DFT results

YInO3 in Cm
functional: SevenNet-0+D3(BJ) (machine-learned potential)
volume: 13.3 Å³ per atom
experiment: YInO3 (P63cm): volume = 13.86 Å³/atom (diffraction)

ZnSnF6 in Fm-3m
functional: PBEsol+D3(BJ)-ATM
E_f: -2.40 eV atom⁻¹

NbPd2 in I4/mmm
functional: HSEsol
remark: without LO-TO splitting
highest-frequency Γ mode without LO–TO splitting: 222 cm⁻¹

Sn4Si5Ge in Imm2
functional: SevenNet-l3i5 (machine-learned potential)
polycrystalline P-wave velocity: 4.643 km s⁻¹
polycrystalline transverse sound velocity: 2.435 km s⁻¹
Debye temperature ΘD from the average sound velocity: 272.8 K